We ran LAK on Mg2LuSbO6 (R3) (remark: doubtful: the cell isn't fully relaxed) and found that its mean electron effective mass is 0.41 electron masses. When GeIF3 (Cmc21) (at 3 GPa) is calculated with rVV10, the mean electron effective mass is 0.41 electron masses. We ran rev-vdW-DF2 on MoSe2 (P-6m2) (at 0.5 GPa) and found that its mean electron effective mass is 0.64 electron masses. Experiment gives MoSe2 (1H monolayer, P63/mmc) an electron mass of 0.8 m_e (monolayer, temperature dependence of Shubnikov-de Haas oscillation amplitude). When In2Al3P4Sb (Imm2) is calculated with DFT-r2SCAN (remark: doubtful), the mean electron effective mass is 0.35 electron masses. We ran DFT-PBEsol on ordered Al0.625Ga0.375N (C222) (+0.75% uniaxial strain along [100]) and found that its mean electron effective mass is 0.33 electron masses. When C7H10O5 (P1) is calculated with DFT-HSE06 (remark: doubtful), the mean electron effective mass is 4.45 electron masses. When Kr (Im-3m) is calculated with rVV10, the mean electron effective mass is 0.43 electron masses. In the lab, Kr (solid, Fm-3m) shows an electron mass of 0.5 m_e (from Wannier series of methyl iodide impurity, impurity absorption spectra). We ran GAM on KYbBr3 (Pm-3m) and found that its mean electron effective mass is 0.37 electron masses. When BiNbO4 (Cmc21) is calculated with DFT-r2SCAN, the mean electron effective mass is 0.90 electron masses. When RbSeO2F (P21/m) (-1.6% biaxial strain in the (001) plane) is calculated with DFT-r2SCAN (remark: doubtful), the mean electron effective mass is 1.07 electron masses. When CH4N2Te (P21212) (at 0.5 GPa) is calculated with AK13, the mean electron effective mass is 2.35 electron masses. When C6H5FN2 (P-1) (at 3 GPa) is calculated with HSE06+D3(BJ) (remark: doubtful), the mean electron effective mass is 4.19 electron masses. We ran DFT-PBEsol on Na3MnCl5 (I4/mcm) and found that its mean electron effective mass is 3.68 electron masses. When kyanite (Al2SiO5) (P-1) (+1% biaxial strain in the (001) plane) is calculated with DFT-r2SCAN (remark: doubtful: a label or description may not fit the structure that was computed), the mean electron effective mass is 0.41 electron masses. We ran LAK on CaSe (R-3m) and found that its mean electron effective mass is 0.37 electron masses. We ran r2SCAN+D3(BJ)-ATM on CaZnV2O7 (C2) and found that its mean electron effective mass is 2.23 electron masses. We ran PBEsol+D3(BJ) on α-tetrathiafulvalene (C6H4S4) (remark: doubtful) and found that its mean electron effective mass is 1.37 electron masses. When CSe2 (Pa-3) (at 1.5 GPa) is calculated with DFT-HSE06, the mean electron effective mass is 1.38 electron masses. We ran DFT-r2SCAN on Be2Hg2ZnTe5 (I-4m2) and found that its mean electron effective mass is 0.11 electron masses. We ran optPBE-vdW on Na2TlPSe4 (I-42m) and found that its mean electron effective mass is 3.51 electron masses. When MnGeO2 (Cmc21) (+2% biaxial strain in the (010) plane) is calculated with r2SCAN+rVV10, the mean electron effective mass is 0.49 electron masses. We ran DFT-HSE06 on MgZn3STe3 (Amm2) (+1% uniaxial strain along [100]) and found that its mean electron effective mass is 0.16 electron masses. When Cu4Sb4Se3STe4 (Pm) is calculated with r2SCAN+D3(BJ), the mean electron effective mass is 0.12 electron masses. When Ba2Cu2Cd2Te5 (C2/m) is calculated with GAM, the mean electron effective mass is 0.13 electron masses. We ran DFT-r2SCAN on triclinic Ag2Mo2O7 (remark: doubtful) and found that its mean electron effective mass is 2.10 electron masses. When PbMgPF (P4/nmm) is calculated with rev-vdW-DF2, the mean electron effective mass is 0.71 electron masses. When Ge2H4O2SSe (Pc) is calculated with HISS, the mean electron effective mass is 0.70 electron masses. We ran rev-vdW-DF2 on SnCl3Br (Pmn21) (at 2 GPa) and found that its mean electron effective mass is 0.57 electron masses. When RbKPb2P2 (P3m1) is calculated with DFT-HSE06, the mean electron effective mass is 0.15 electron masses. When Ba3SrGe2O6 (P-3m1) (+1% biaxial strain in the (10-10) plane) is calculated with DFT-r2SCAN (remark: doubtful), the mean electron effective mass is 1.01 electron masses. When Ag2SiTe3 (Cc) is calculated with mBJ, the mean electron effective mass is 0.17 electron masses. When RbMgCuTe2 (I-4m2) (+3% uniaxial strain along [110]) is calculated with DFT-HSE06, the mean electron effective mass is 0.19 electron masses.